DFT results

Formula	Space group	Case	Functional	Remark	Result	lab value
2H-barium manganese trioxide	P6$_3$/mmc	-	DFT-PBEsol	-	formation energy -2.4 eV per atom	-
RhAuSn$_2$	P$\bar{3}$m1	-	BLYP	-	calculated energy band gap 0.0 eV	-
1T-tantalum(IV) selenide	P$\bar{3}$m1	(0001)-plane biaxial strain: -3%	PBE+D3(BJ)	-	volume per atom 20 Å³ per atom	unstrained TaSe2 (P63/mmc): volume = 21.75 Å³/atom (diffraction)
SnPb$_2$S$_3$	I4/mmm	uniaxial strain ∥ [001]: +1.5%, transverse dimensions constant	AM05+SOC	-	energy relative to the unstrained structure 2.271 meV/atom; applied uniaxial stress (σ > 0 for tension) 1.904 GPa	-
Fe$_3$Co$_5$	Pmm2	-	DFT (LDA)	doubtful	density of states within about 0.2 eV of the Fermi energy 1.721 states/eV per atom; spin polarization near E$_F$ 28.77 %; highest spin magnetic moment among all atomic sites 1.465 μ_B	-
Pb5S3Te2	R-3m	+0.8% biaxial strain in the (0001) plane	DFT-PBE	-	volume per atom 30 Å³ per atom	-
SnGe	P63mc	-	SevenNet-0 (machine-learned potential)	-	c$_{44}$ 11.43 GPa; VRH Poisson's ratio 0.367; estimated Vickers hardness (empirical correlation) 1.809 GPa; polycrystalline longitudinal sound velocity 3.285 km s⁻¹; polycrystalline transverse sound velocity 1.505 km s⁻¹; θ$_D$ from the mean sound velocity 162.4 K	-
wurtzite aluminium nitride	P6$_3$mc	fixed GaN cell	DFT-PBEsol	-	ε$_s$ 10	unstrained AlN (P63mc): static permittivity = 8.9 (at 1 GHz)
ordered Rb$_{0.5}$K$_{0.5}$DyS$_2$	C2/m	-	DFT-PBE	-	calculated energy band gap 0.0 eV	-
KNbS3	R3m	-	SCAN	doubtful: it includes the strain energy of another functional's geometry	formation energy -1.2 eV per atom	-
SrSc$_2$B$_2$O$_7$	R32	fixed BaSc$_2$B$_2$O$_7$ cell	DFT-PBEsol	-	calculated energy band gap 4.4 eV	-
NaYbS$_2$	R$\bar{3}$m	-	DFT-PBE	-	lowest zone-center optical phonon frequency (negative if imaginary) 115.4 1/cm; ⟨ε$_∞$⟩ 5.122; n$_{avg}$ (long-wavelength limit, mean over directions) 2.263; signed birefringence (n$_ε$ − n$_ω$) -0.298	-